Calculated properties

In experiments on unstrained SiO2 (P3221), the volume is 12.57 Å³/atom (diffraction). Tersoff (force field) predicts that β-cristobalite SiO2 (I-42d) (+3% uniaxial strain along [100]) has a volume of 16.2 Å³/atom.
rev-vdW-DF2 gives trigonal HfSe2SnTe2 (P-3m1, no. 164) (uniaxially strained by -2.4% along [0001]) (remark: without LO-TO splitting) a top zone-centre optical mode of 231 cm⁻¹.